[BEEF-vdW] Y2CuZnAs2O2 [No. 115]: volume = 17 Å³ per atom
[HSE06] Nb4Au [No. 87]: volume = 18 Å³ per atom
[GAM] CaF2-type CoSi2: volume = 12 Å³ per atom [experimental value: volume = 12.87 Å³/atom (diffraction)]
[r2SCAN] TaAg [No. 123]: volume = 17 Å³ per atom